Q: What does PET-OMat-S (machine-learned potential) give for Pd3Pb (space group Pm-3m)?
A: The E$_{form}$ is -0.29 eV atom⁻¹.
As measured, it has a formation enthalpy of -118 kJ/mol (give or take 0.032, by direct synthesis calorimetry).

Q: What does optB88-vdW give for HfZrTiO$_6$ (space group I4mm)?
A: The calculated VBM–CBM gap is 1.50 eV.

Task: estimate the MACE-MPA-0+D3(BJ) (machine-learned potential) result for Hf$_2$Zr$_2$Se$_7$Te (space group Pm) (uniaxial [100] strain of -1.5%).
Answer: energy relative to the unstrained structure 1.749 meV atom⁻¹ and σ$_{uniaxial}$ (tensile > 0) -1.507 GPa

Task: estimate the PET-OMAD-S (machine-learned potential) result for Sc$_3$Zn$_4$Si$_4$ (space group Immm) (uniaxial [010] strain of -2.4%).
Answer: V/N 15.8 Å3/atom

Task: estimate the DFT-r2SCAN result for In$_2$GaAlN$_4$ (space group Amm2) (uniaxial [100] strain of +0.5%).
Answer: V/N 13.1 Å3/atom

Task: estimate the DFT-HSE06 result for Na$_2$Pt$_3$O$_4$ (space group Immm) (with the lattice vectors of Na$_2$Pd$_3$O$_4$).
Answer: calculated minimum direct energy gap 1.808 eV

Q: What does r2SCAN+D3(BJ) give for C$_2$H$_7$N$_3$O$_2$ (space group P-1)?
A: The E$_{form}$ is -0.25 eV atom⁻¹.

Task: estimate the DFT-HSE06 result for Li$_3$AsSSe$_3$ (space group Cm) (remark: doubtful: a label or description may not fit the structure that was computed).
Answer: calculated VBM–CBM gap 2.56 eV

Task: estimate the PBE0-1/3 result for Ti$_2$Sn$_2$S$_5$Se$_3$ (space group P3m1).
Answer: calculated VBM–CBM gap 1.96 eV

Q: What does DFT-HSE06 give for LiIrNiGa (space group F-43m)?
A: The calculated VBM–CBM gap is 0.00 eV.

Q: What does DFT-HSE06 give for Pd$_5$PbP (space group P4/mmm) (remark: doubtful: it includes the strain energy of another functional's geometry)?
A: The E$_{form}$ is -0.61 eV atom⁻¹.

Task: estimate the DFT-PBEsol result for BaScAgSe$_3$ (space group P2$_1$/m) (-1.6% (001) biaxial strain).
Answer: V/N 24.5 Å3/atom